* GeSi2 in P3m1, (11-20) surface, 5.8 Å film, hydrogen-capped: DFT (PBEsol) electron affinity (EA) 3.32 eV
* α-Ga2O3, neutral Ga vacancy, Ga-rich limit, 40-atom supercell: BLYP+D3 (remark: doubtful: it includes the strain energy of another functional's geometry) defect formation energy 8.93 eV
* In2Ga4P3As3 in Cm: DFT (PBEsol) effective mass of electrons 0.05 m0
* WSSe in P3m1, nanosheet, 1L: HSE06@PBE computed Eg 2.36 eV [lab value: WSSe (P3m1): optical gap = 1.89 eV (film, 1 layer, 4 K, reflectance contrast and photoluminescence)]
* CoRh in P4/mmm: DFT (PBE) cell volume per atom 12.6 Å³ per atom
* Mo3SSe4Te in Cm, nanosheet, 1L: r2SCAN+rVV10 (remark: doubtful) VBM depth below vacuum 5.77 eV
* HfZr3Ti2N6 in Amm2: DFT (PBE) average DOS within approximately ±0.4 eV of the Fermi level 0.375 states/eV per atom
* Y2ScNbO7 in Cm, (010) facet, 9.6 Å thin film: SevenNet-l3i5 (machine-learned potential) surface energy σ 1.17 J m-2
* GeSb2Te4 in R3m, nanosheet, 1L: PET-MAD-S 1.6 (machine-learned potential) (remark: doubtful: it includes the strain energy of another functional's geometry) E_f -0.08 eV/atom
* Sn2Si3C4Ge in R3m, (11-20) facet, 6.8 Å thin film: MACE-MPA-0 (machine-learned potential) surface energy σ 1.00 J m-2
* BeHg2Zn in P21, (001) facet, 18.8 Å thin film: PW91 (remark: doubtful: it includes the strain energy of another functional's geometry) surface energy σ -0.18 J m-2
* ZnSiAsSb in R3m, neutral Si on the As site, 28-atom supercell, referenced to the pure elements: optB88-vdW (remark: doubtful: it includes the strain energy of another functional's geometry) defect formation energy 1.21 eV
* HfO2 in P42/nmc, (100) facet, 5.4 Å thin film: DFT (PBEsol) VBM depth below vacuum 4.65 eV
* In2Ga2PAs3 in R3m, neutral In vacancy (next to 3 As and 1 P), 32-atom cell: DFT (PBE) mean outward NN displacement Δr around the defect -0.269 Å, largest displacement magnitude among host-lattice atoms 0.374 Å
* ordered Ta0.25Nb0.75Ru, slab model of the (010) surface, about 12 Å thick, orientation given in the ordered crystal's axes, with vanadium in place of the outermost niobium: DFT (PBEsol) average nearest-neighbor distance ⟨dNN⟩ 2.556 Å, vertical height h between the lowest and highest atoms 10.66 Å, separation between a replacement atom and the closest atom in the rest of the thin film 2.427 Å
* Ge3Si7 in Cm, B substituting for Si (site 2 of 7), 1 in 21: DFT-LDA computed widest DOS gap near the Fermi level EF 0.429 eV, computed gap between the highest occupied and lowest unoccupied levels 0.000 eV [lab value: Si0.7Ge0.3 (alloy, amorphous): optical gap = 1.5 eV (film, hydrogenated (a-SiGe:H), Tauc plot)]
* Bi2MnAlO6 in R3: DFT (r2SCAN) (remark: doubtful: it includes the strain energy of another functional's geometry) E_f -1.98 eV/atom
* Bi3Sb3Se4S2 in P3m1, neutral Sb on the Se site (site 2 of 4), 36 atoms/cell: r2SCAN+D3(BJ) average DOS within approximately ±0.4 eV of the Fermi level 0.182 states/eV per atom
* MgSiN2 in R3m, (11-20) surface, 4.6 Å film: DFT (PBEsol) VBM depth below vacuum 5.08 eV
* ordered BaSn0.5Ge2.5 in Amm2: DFT-LDA Ge–neighbour distance averaged over the 10 closest atoms 3.088 Å
* SnGe in F-43m, P substituting for Ge, 12.5% P: DFT (PBEsol) a-axis length 6.112 Å, mean distance between the dopant and its 4 nearest neighbours 2.649 Å, volumetric strain based on volume per atom 0.159 %
* RhCo2 in P-3m1: DFT (PBE) average DOS within approximately ±0.2 eV of the Fermi level 1.248 states/eV per atom, avg. Fermi velocity vF 3.158 10⁵ m/s, spin polarisation of the electronic states near the Fermi level -46.22 %, Hill shear modulus 109.2 GPa, Hill Young's modulus EH 280.2 GPa, single-crystal elastic constant C11 396.9 GPa
* ordered Si0.5Ge0.5 in Pm, neutral Si vacancy (site 2 of 4), Ge-rich limit, 32-atom supercell: MACE-MPA-0 (machine-learned potential) defect formation energy 2.07 eV
* SrNiO2 in Cmcm, (001) surface, 7.4 Å film: r2SCAN+rVV10 net magnetic moment μ 0.25 μB/atom
* Ti, slab model of the (11-20) surface, ~9 Å thick: rSCAN E_vac − EF 3.33 eV
* Sc2Ge2S5 in P-3m1, S-site As (next to 3 Ge and 3 Sc), on 1 of 20 sublattice sites: MACE-MPA-0 (machine-learned potential) (remark: doubtful: it includes the strain energy of another functional's geometry) substitutional energy 1.13 eV
* Ga2AlAsSb2 in Imm2, Al-site Si, on 1 of 5 sublattice sites: PBEsol+D3(BJ) (remark: doubtful: it includes the strain energy of another functional's geometry) substitutional energy 1.41 eV
* InSe in R3m, nanosheet, 1L: rSCAN computed smallest direct gap 2.131 eV [lab value: bulk InSe (rhombohedral, R3m): smallest direct gap = 1.35 eV]
* TaNbC2 in P-6m2, (11-20) surface, 7.4 Å film: DFT (PBE) average DOS within approximately ±0.2 eV of the Fermi level 0.546 states/eV per atom
* rhombohedral K2Sn2O3, Sn-site Bi, on 1 of 8 sublattice sites: DFT (PBE) maximum site-projected spin moment 0.171 μB
* rutile-type SiO2, (110) facet, 8.9 Å thin film: DFT (PBEsol) electron affinity (EA) 4.25 eV [lab value: SiO2 (phase not stated): electron affinity = 0.9 eV]
* beta-tin Si, (001) facet, 6.6 Å thin film: DFT (r2SCAN) average DOS within approximately ±0.4 eV of the Fermi level 0.375 states/eV per atom